rhombohedral Li2PbGeCl6 (R3, rhombohedral) was studied in DFT-PBEsol, where its computed largest E_g near the Fermi energy equals 3.457 eV and its computed E_LUMO − E_HOMO equals 3.457 eV.
Within DFT (r2SCAN), orthorhombic Ir5Al6(001) surface (Immm, orthorhombic) (6.3 Å slab) is found to have a WF of 4.8 eV.
The neutral helium interstitial in monoclinic VAl2Cl8 (C2/c, monoclinic) (44-atom simulation cell) was studied in M06-SX, where its computed largest E_g near the Fermi energy equals 5.172 eV, its computed E_LUMO − E_HOMO equals 5.172 eV, its total magnetic moment per cell equals 12 μB and its largest atomic spin magnetic moment equals 2.716 μB.
rhombohedral BaPd2Ge(10-10) surface (R-3m, rhombohedral) (12.6 Å slab) was studied in DFT (r2SCAN), where its surface energy σ equals 1.0 J m⁻².
tetragonal Ba2SnBi2(100) surface (P4/mbm, tetragonal) (21.0 Å slab) was studied in r2SCAN+SOC, where its WF equals 2.8 eV.
In the lab, CdO (Fm-3m) shows a volume of 12.95 Å³/atom (diffraction). Within N12, CdO (Pm-3n) is found to have a cell volume per atom of 20 A^3/atom.
Within MS1, hexagonal MnIr3(11-20) surface (P-6m2, hexagonal) (8.0 Å slab) (remark: doubtful) is found to have a WF of 4.7 eV.
Within DFT-PBEsol, lead replacing silicon (site 2 of 2) in tetragonal MgBeSi2P4 (I-4, tetragonal) (1/10 substitution) is found to have a ΔE_sub of 1.3 eV.
tetragonal Pt2AuZn3 (P4/mmm, tetragonal) was studied in DFT (r2SCAN), where its unit-cell parameter a equals 2.871 Å, its c equals 10.68 Å, its theoretical density equals 14.77 g/cc, its mean nearest-neighbour distance equals 2.671 Å and its separation of the closest pair of atoms equals 2.641 Å.
Within PET-OMAD-S (machine-learned potential), tetragonal Ti2TaBi(110) surface (P4/mmm, tetragonal) (7.4 Å slab) is found to have a surface energy σ of 1.3 J m⁻².
orthorhombic ordered Mg0.5Cd0.5Zr3 (Cmmm, orthorhombic) was studied in OFR2, where its electronic DOS in a window of about ±0.4 eV centered on the Fermi energy equals 0.979 states/eV per atom and its energy relative to the composition-weighted average of MgZr3 and CdZr3 in their I4/mmm forms equals 3.065 meV atom⁻¹.
Within DFT-PBEsol, the (001) surface of gamma-LiFeO2 (I41/amd) (8.1 Å film) (remark: doubtful) is found to have a surface energy σ of 0.7 J m⁻².
Within BEEF-vdW, YAgSn2S4 (P2/m) is found to have a computed electronic band gap of 0.7 eV.
rhombohedral Ta3C2 (R-3m, rhombohedral) was studied in HISS, where its electronic DOS in a window of about ±0.4 eV centered on the Fermi energy equals 0.244 states/eV per atom.
Within DFT (r2SCAN), a neutral gold vacancy in tetragonal La2Ni3AuAs4 (P-4m2, tetragonal) (40-atom cell, μ_i = μ_i(pure element)) is found to have an E_f of -0.3 eV.
trigonal Ru4RhNi(11-20) surface (P3m1, trigonal) (8.0 Å slab) was studied in hybrid DFT (HSE06) (remark: doubtful: it includes the strain energy of another functional's geometry), where its surface energy σ equals 3.3 J m⁻².